Pt6MoNb [P4/mmm]
functional: PBEsol
mean atomic volume: 15.3 Å³ per atom

Ta2PbBaO6 [P4/mmm], biaxial ε_∥ = +2%, (001) plane
functional: r²SCAN
mean atomic volume: 13.9 Å³ per atom

TiVAs2 [Pmc21], at the lattice parameters of VCrAs2
functional: PBEsol
bulk modulus B: 210 GPa

GeF2 [P4/nmm]
functional: PET-OMAD-S (machine-learned potential)
mean atomic volume: 12.3 Å³ per atom
observed: GeF2 (P212121): volume = 16.73 Å³/atom (diffraction)

Hg5Pb2SeTe6 [R3m]
functional: r²SCAN
remark: doubtful: it includes the strain energy of another functional's geometry
formation enthalpy: -0.17 eV atom⁻¹

Ag3BiSe4 [P-43m]
functional: PET-MAD-S 1.6 (machine-learned potential)
formation enthalpy: -0.09 eV atom⁻¹

C14H16Cl2N2O6 [P-1]
functional: r2SCAN+D3(BJ)
remark: doubtful
directional harmonic mean hole mass ⟨1/m_h*⟩⁻¹: 5.450 m_0

Ni3Pt2Co2 [C2/m]
functional: r²SCAN
bulk modulus B: 222 GPa

post-perovskite Al2O3, pressurized to 3 GPa
functional: PET-MAD-S 1.6 (machine-learned potential)
mean atomic volume: 8.1 Å³ per atom
observed: Al2O3 (R-3c) at ambient pressure: volume = 8.50 Å³/atom (diffraction)

HfTi3Si4 [Pmmm], -3% uniaxial strain along [100]
functional: r²SCAN
average DOS within approximately ±0.2 eV of the Fermi level: 0.555 states/eV per atom
total energy per atom referenced to zero strain: 6.700 meV/atom
applied uniaxial stress (σ > 0 for tension): -4.713 GPa

Ru2CoAl4 [R-3m]
functional: PBEsol
mean atomic volume: 14.0 Å³ per atom

ordered W0.25Mo0.75Se2 [P-6m2], biaxial ε_∥ = -2%, (0001) plane
functional: LDA
calculated min. direct gap: 1.591 eV

Cu4Ni3Co [P-4m2]
functional: LDA
mean atomic volume: 10.4 Å³ per atom

KLiZnO2 [C2/m]
functional: MACE-MPA-0 (machine-learned potential)
mean atomic volume: 13.4 Å³ per atom

Zn2TiO4 [P4322]
functional: MACE-MPA-0 (machine-learned potential)
mean atomic volume: 11.2 Å³ per atom
observed: volume = 10.81 Å³/atom (diffraction)

skippenite (Bi2Se2Te) [R-3m], +4.5% biaxial strain in the (11-20) plane, other dimensions held
functional: vdW-DF-cx
electron effective mass m*: 0.15 m_0

CoMo [Pm-3m], at the lattice parameters of TiCo
functional: EAM (force field)
bulk modulus B: 176 GPa

V5Ta [P-3m1]
functional: r²SCAN
mean atomic volume: 14.1 Å³ per atom

Mg2NCl [R-3m]
functional: PET-OMat-S (machine-learned potential)
remark: without LO-TO splitting
highest Γ-point phonon frequency: 460 cm⁻¹

Pb4GaNbO8 [Cmmm], at 2 GPa
functional: LDA
calculated bandgap energy: 1.68 eV

Ni11MoY [Imm2]
functional: PBE
net magnetic moment μ: 0.00 μ_B/atom

Hf6Ga2B [P4/mmm]
functional: vdW-DF-cx
average DOS within approximately ±0.2 eV of the Fermi level: 0.665 states/eV per atom

FeF4 [I-42m]
functional: PBEsol+SOC
maximum site-projected spin moment: 3.099 μB
maximum absolute local orbital moment: 0.014 μB

C34H44 [P-1], pressurized to 1.5 GPa
functional: HSE06+D3
mean atomic volume: 7.5 Å³ per atom
observed: C34H44 (P-1) at ambient pressure: volume = 8.63 Å³/atom (223 K, diffraction)

Pt2ZrSe6 [C2/m], biaxial ε_∥ = +2.4%, (001) plane
functional: HSE06+D3
electron effective mass m*: 0.64 m_0

YGaN2 [C2/m]
functional: r²SCAN
density ρ: 6.218 g cm⁻³
mean nearest-neighbor separation: 2.070 Å
lattice parameter along the a axis: 5.499 Å
unit-cell parameter b: 10.29 Å
unit-cell parameter c: 5.431 Å
β (conventional cell): 103.4 °

PdCoFe10 [C2/m], -2% uniaxial deformation along [010]
functional: HSE06
net magnetic moment μ: 2.58 μ_B/atom

HfCu2SSe2 [C2/m], -2.4% uniaxial deformation along [010]
functional: MACE-MPA-0 (machine-learned potential)
mean atomic volume: 20.6 Å³ per atom

GaW2Ta [Ama2]
functional: SevenNet-0 (machine-learned potential)
G_VRH: 88.13 GPa
isotropic Young's modulus in the Voigt–Reuss–Hill (VRH) scheme: 238.8 GPa
ν_VRH: 0.355
longitudinal wave velocity of the polycrystalline aggregate: 4.951 km s⁻¹
transverse sound velocity v_t of the polycrystalline aggregate: 2.348 km s⁻¹
θ_D from elastic constants: 311.7 K

Ga4Zn2Ir8MgLi [I4/mmm]
functional: MACE-MPA-0 (machine-learned potential)
mean atomic volume: 13.9 Å³ per atom

MoW2Si2 [P4/mbm]
functional: r²SCAN
formation enthalpy: -0.06 eV atom⁻¹

Cu2As2O2SSe [P4mm]
functional: rev-vdW-DF2
mean atomic volume: 14.3 Å³ per atom